Within DFT-LDA, Mg2Ni3As (R-3m) is found to have a theoretical band-gap energy of 0.0 eV.
NaLi2Zr3Rh3Sn3 (Imm2) (at 12 GPa) was studied in hybrid DFT (HSE06), where its theoretical band-gap energy equals 1.9 eV.
Within r2SCAN+rVV10, FeTaO4 (I-4m2) is found to have a theoretical band-gap energy of 2.1 eV.
Within WC, Ag2ZnI4 (P-42m) is found to have a theoretical band-gap energy of 1.8 eV.
NaSbSSe (No. 160) was studied in LMBJ, where its theoretical band-gap energy equals 1.3 eV.
Within hybrid DFT (HSE06), RbLi2InBrCl5 (No. 1) is found to have a theoretical band-gap energy of 4.9 eV.
Within MN12-SX, Sr4Sb2O (No. 107) (-1% uniaxial strain along [001]) is found to have a theoretical band-gap energy of 1.6 eV.
rock-salt BaTe (Fm-3m) (-1.5% biaxial strain in the (001) plane) was studied in DFT (PBEsol), where its theoretical band-gap energy equals 1.3 eV.
Within DFT-LDA, ZrMo2C2 (No. 71) is found to have a theoretical band-gap energy of 0.0 eV.
Within DFT (PBEsol), InAl2BP4 (No. 160) (at 8 GPa) is found to have a theoretical band-gap energy of 0.0 eV.
Within hybrid DFT (HSE06), ZnAu2Al (No. 123) is found to have a theoretical band-gap energy of 0.0 eV.
Within WC, β-magnesium silver antimonide is found to have a theoretical band-gap energy of 0.0 eV. Experiment gives MgAgSb (I-4c2) a band gap of 0.16 eV (estimate from experiment).
Within hybrid DFT (HSE06), CsK2Sb (Fm-3m) (-3% biaxial strain in the (001) plane) is found to have a theoretical band-gap energy of 1.6 eV. As measured, unstrained CsK2Sb (Fm-3m) has a band gap of 1.0 eV.
1T-NbTe2 (P-3m1) (+2.25% uniaxial strain along [11-20], other dimensions held) was studied in HSE06+D3(BJ), where its theoretical band-gap energy equals 0.0 eV. Measurements on unstrained NbTe2 (C2/m) find a band gap of 0 eV (a metal, no gap).
Within hybrid DFT (HSE06), WAl2 (Cmcm) (at 6 GPa) is found to have a theoretical band-gap energy of 0.0 eV.
Ca2SeH2 (I4/mmm) was studied in SCAN0, where its theoretical band-gap energy equals 3.9 eV.
ordered In0.6Ga0.4P0.6As0.4 (No. 44) (-1% biaxial strain in the (001) plane) was studied in r2SCAN+D4, where its theoretical band-gap energy equals 0.9 eV.
Within BEEF-vdW, MgBeGe2As4 (No. 82) (on the lattice of MgBeSi2As4) is found to have a theoretical band-gap energy of 0.6 eV.
In2AlN3 (P3m1) (at 15 GPa) was studied in GLLB-SC, where its theoretical band-gap energy equals 1.4 eV.
CaSnF6 (No. 225) was studied in DFT-LDA, where its theoretical band-gap energy equals 5.8 eV.
Ti6Nb2VZn3 (No. 65) (+2.4% biaxial strain in the (001) plane) was studied in hybrid DFT (HSE06), where its theoretical band-gap energy equals 0.0 eV.
Bi2SiO5 (Cmc21) was studied in CAM-B3LYP, where its theoretical band-gap energy equals 6.9 eV.
Within LAK, Bi4SOSe2Cl4 (No. 8) is found to have a theoretical band-gap energy of 1.9 eV.
Cu2GeO3 (No. 9) was studied in PBE0, where its theoretical band-gap energy equals 2.3 eV.
LaNiSn (P4/nmm) was studied in WC, where its theoretical band-gap energy equals 0.0 eV. In the lab, LaNiSn (Pnma) shows a band gap of 0 eV (a metal, no gap).
Within r2SCAN+SOC, In4GeS3 (I4/mmm) is found to have a theoretical band-gap energy of 0.0 eV.
Sr2SCl2 (No. 164) was studied in vdW-DF3-opt2, where its theoretical band-gap energy equals 3.7 eV.
CrFeSe2 (No. 115) was studied in r2SCAN+rVV10 (remark: not the ground state), where its theoretical band-gap energy equals 0.0 eV.
TaGaSeCl4 (No. 5) (-1% uniaxial strain along [100]) was studied in r2SCAN+rVV10, where its theoretical band-gap energy equals 1.9 eV.
TiFeCoSi (No. 216) (-0.75% biaxial strain in the (001) plane) was studied in vdW-DF, where its theoretical band-gap energy equals 0.0 eV.
Within PBEsol+DMFT, TiSnO (No. 156) (on the lattice of HfSnO) is found to have a theoretical band-gap energy of 0.0 eV.
Within DD-r2SCANH, Ba3Mg3SbAs2H3 (No. 146) is found to have a theoretical band-gap energy of 2.8 eV.